First-principles data

Compound; Symmetry; Case; Method; V/N [Å³ per atom]; measured
Ti6In2N (titanium indium nitride); P-3m1; at 3 GPa; r²SCAN+SOC; 15.9; -
intermetallic V4Mo3Ru2; P-3m1; at 4 GPa; r2SCAN; 13.8; -
ZrNCl; P4/nmm; -; r2SCAN; 17.7; ZrNCl (R-3m): volume 17.29 Å³/atom (diffraction)
AgAl; Pm-3m; -; PBEsol; 16.2; AgAl (R-3m): volume 17.18 Å³/atom (diffraction)